{"compound": "ZnMn₃N", "space_group": "Pm-3m, cubic", "experiment": "volume 11.88 Å³/atom (diffraction)", "method": "DFT (r2SCAN)", "remark": "doubtful", "volume [Å³ per atom]": 12.4}
{"compound": "Nb₄CNS₂", "space_group": "P-3m1, trigonal", "method": "DFT (PBE)", "volume [Å³ per atom]": 13.7}
{"compound": "ZnCuSe₂", "space_group": "R3m, rhombohedral", "system": "(0001) in-plane biaxial strain of +1%", "method": "DFT (PBE)", "volume [Å³ per atom]": 22.5}
{"compound": "ordered Rb₀.₅K₀.₅AlF₄", "space_group": "Cmmm, orthorhombic", "method": "r2SCAN+rVV10", "volume [Å³ per atom]": 13.1}
{"compound": "NbVS₄", "space_group": "Cmmm, orthorhombic", "system": "at p = 2 GPa", "method": "DFT (PBEsol)", "volume [Å³ per atom]": 17.9}
{"compound": "TaWNbSi₆", "space_group": "I4mm, tetragonal", "method": "PET-OMat-S (machine-learned potential)", "volume [Å³ per atom]": 14.4}
{"compound": "ordered W₀.₅Mo₀.₅Al₅", "space_group": "P312, trigonal", "system": "(0001) in-plane biaxial strain of +1%", "method": "MACE-MPA-0 (machine-learned potential)", "volume [Å³ per atom]": 15.4}
{"compound": "AsGaSe₂Te", "space_group": "R3m, rhombohedral", "method": "PBE+D3(BJ)", "volume [Å³ per atom]": 23.3}
{"compound": "Ni₃PtGe₄", "space_group": "Pm, monoclinic", "method": "MACE-MPA-0 (machine-learned potential)", "volume [Å³ per atom]": 14.6}
{"compound": "t-Te", "system": "(10-10) in-plane biaxial strain of +1.5%", "experiment": "unstrained Te (P3121): volume 33.99 Å³/atom (diffraction)", "method": "PBE+D3(BJ)", "volume [Å³ per atom]": 32.5}
{"compound": "γ-Fe₂SiO₄", "space_group": "Fd-3m, cubic", "system": "(001) in-plane biaxial strain of +3%", "experiment": "unstrained Fe2SiO4 (Fd-3m): volume 9.98 Å³/atom (293 K, diffraction)", "method": "DFT (PBE)", "volume [Å³ per atom]": 10.4}
{"compound": "SrMg2N2", "space_group": "P-3m1", "method": "PET-MAD-S 1.6 (machine-learned potential)", "volume [Å³ per atom]": 14.4}
{"compound": "Hf₂ScKO₆", "space_group": "Pmm2, orthorhombic", "method": "MACE-MPA-0 (machine-learned potential)", "volume [Å³ per atom]": 14.5}
{"compound": "Mo₆WTa", "space_group": "Pm, monoclinic", "system": "(001) in-plane biaxial strain of +1%", "method": "EAM (force field)", "volume [Å³ per atom]": 16.1}
{"compound": "beta1-NiZn", "space_group": "P4/mmm", "system": "-3% uniaxial strain along [100]", "experiment": "unstrained NiZn (P4/mmm): volume 12.19 Å³/atom (diffraction)", "method": "DFT (PBEsol)", "volume [Å³ per atom]": 11.4}
{"compound": "Y2Mn12As7", "space_group": "P-3", "method": "DFT (PBE)", "volume [Å³ per atom]": 14.9}
{"compound": "ordered CoNiSi₀.₅Ge₁.₅", "space_group": "Pm, monoclinic", "method": "DFT (r2SCAN)", "volume [Å³ per atom]": 12.8}
{"compound": "Al₃Zr₄", "space_group": "P6/mmm, hexagonal", "method": "CHGNet 0.3.0 (machine-learned potential)", "volume [Å³ per atom]": 19.8}
{"compound": "Ni₅IrFeMn", "space_group": "Pmm2, orthorhombic", "method": "PET-OMat-S (machine-learned potential)", "volume [Å³ per atom]": 11.7}
{"compound": "Cr₂MgTe₄", "space_group": "Fd-3m, cubic", "system": "at p = 5 GPa", "method": "CHGNet 0.3.0 (machine-learned potential)", "volume [Å³ per atom]": 26.0}
{"compound": "GeSiO4", "space_group": "P21/c", "system": "-1.5% uniaxial strain along [001]", "method": "DFT (PBEsol)", "volume [Å³ per atom]": 8.6}
{"compound": "PtS₂", "space_group": "P-3m1, trigonal", "system": "uniaxial [1-100] strain of +3%", "experiment": "unstrained PtS2 (P-3m1): volume 18.26 Å³/atom (diffraction)", "method": "optB88-vdW", "volume [Å³ per atom]": 18.9}
{"compound": "rhombohedral Sb", "experiment": "volume 30.14 Å³/atom (diffraction)", "method": "PET-OMat-S (machine-learned potential)", "volume [Å³ per atom]": 32.0}
{"compound": "Co2Ag2In3Al3", "space_group": "Pm", "system": "-4.5% biaxial strain in the (001) plane", "method": "PET-OMat-S (machine-learned potential)", "volume [Å³ per atom]": 18.1}
{"compound": "BaSrHfTiO6", "space_group": "Pmmm", "system": "-2% biaxial strain in the (100) plane", "method": "DFT (PBEsol)", "volume [Å³ per atom]": 12.7}
{"compound": "Sn₂Cu₃Ni₃", "space_group": "Pm, monoclinic", "system": "(001) in-plane biaxial strain of +1.5%", "method": "DFT (LDA)", "volume [Å³ per atom]": 12.9}
{"compound": "TiZr₂Pb₃O₉", "space_group": "Amm2, orthorhombic", "system": "at p = 4 GPa", "method": "PET-MAD-S 1.6 (machine-learned potential)", "volume [Å³ per atom]": 13.5}
{"compound": "ordered Mg₀.₂₅Cd₀.₅Zn₀.₂₅Se", "space_group": "I-4, tetragonal", "method": "DFT (PBE)", "volume [Å³ per atom]": 27.4}
{"compound": "ordered Hf₀.₂₅Zr₀.₇₅S₂", "space_group": "Pmmm, orthorhombic", "method": "DFT (PBE)", "volume [Å³ per atom]": 20.4}
{"compound": "Li₂SbNbO₆", "space_group": "R-3, rhombohedral", "method": "DFT (PBEsol)", "volume [Å³ per atom]": 10.5}
{"compound": "GaIn₆As₇", "space_group": "R3m, rhombohedral", "system": "(0001) in-plane biaxial strain of +1%", "method": "DFT (PBE)", "volume [Å³ per atom]": 29.2}
{"compound": "HfZrO4", "space_group": "P-4m2", "system": "-0.75% biaxial strain in the (001) plane", "method": "PET-MAD-S 1.6 (machine-learned potential)", "volume [Å³ per atom]": 11.1}